cadmium tetraphosphide (P2$_1$/c), (0 1 0) slab, 7.7 Å thick layer by DFT (PBEsol) (remark: doubtful: the cells may differ in a second way, such as a distortion that only some of them made, so their differences needn't come from the stated change) → surface energy γ 0.84 J/m^2
CoFe$_4$ (I4/m), (1 1 0) slab, 9.0 Å thick layer by BLYP → density of states within about 0.2 eV of the Fermi energy 0.765 states/eV per atom, spin polarization around the Fermi energy -55.24 %, maximum local spin moment 3.047 μB
NiCoSi$_2$ (Pmn2$_1$), with -1.5% equibiaxial strain parallel to (100) in the ordered crystal's frame by DFT (PBEsol) → a 3.224 Å, unit cell dimension b 5.088 Å, c-axis lattice parameter 5.634 Å
LiNiAl2 (Fm-3m), (110) surface, 6.2 Å film by DFT (PBEsol) → theoretical bandgap energy 0.00 eV
Ga$_3$AlSb$_4$ (P$\bar{4}$3m) by PET-OMAD-S (machine-learned potential) → VRH shear modulus G 27.01 GPa, E$_{Hill}$ 68.30 GPa, ΔH$_{mix}$ relative to GaSb (F$\bar{4}$3m) and AlSb (F$\bar{4}$3m) 2.857 meV/atom, ν$_H$ 0.265, empirical Vickers hardness estimate 4.078 GPa, polycrystalline longitudinal sound velocity 4.014 km/s
tin monoarsenide (I4/mmm) by r2SCAN meta-GGA → density of states within about 0.4 eV of the Fermi energy 0.354 states/eV per atom
In$_2$BrI (Amm2) by optB88-vdW → atomic volume 36.6 Å^3/atom
InGa5N6 (Pm), neutral In-on-Ga antisite (site 3 of 5), 24-atom cell, from the pure elements by DFT (PBE) → ΔE$_f$ 1.42 eV
Y$_2$GeSiO$_7$ (Cm) by vdW-DF2 → theoretical maximum gap around the Fermi energy 4.313 eV, theoretical HOMO-LUMO gap 4.313 eV
hexagonal close-packed yttrium, (0001) slab, 11.1 Å thick layer by DFT (PBEsol) → WF 3.32 eV; vs experimental value: Y (P63/mmc): work function = 3.1 eV (photoelectric measurement)
CdZnO2 (P3m1) by DFT (PBEsol) → a 3.379 Å, c-axis lattice parameter 5.636 Å
GaAl$_3$As$_2$Sb$_2$ (Pm) by DFT (PBEsol) → formation energy per atom -0.22 eV atom⁻¹
SnGeSTe (Cm) by WC → harmonic mean of the directional hole effective masses 0.166 m₀
ZrSn$_2$GeSi$_4$O$_{16}$ (Fmmm) by r2SCAN meta-GGA → atomic volume 9.8 Å^3/atom
AgCuIn4 (I422), (100) surface, 6.8 Å film by r2SCAN meta-GGA → mean NN distance 2.734 Å, film thickness t from the outermost nuclear positions 5.589 Å, separation of the closest pair of atoms 2.690 Å
AuScSi (P$\bar{6}$m2), (11$\bar{2}$0) slab, 8.4 Å thick layer by r2SCAN meta-GGA → WF 4.29 eV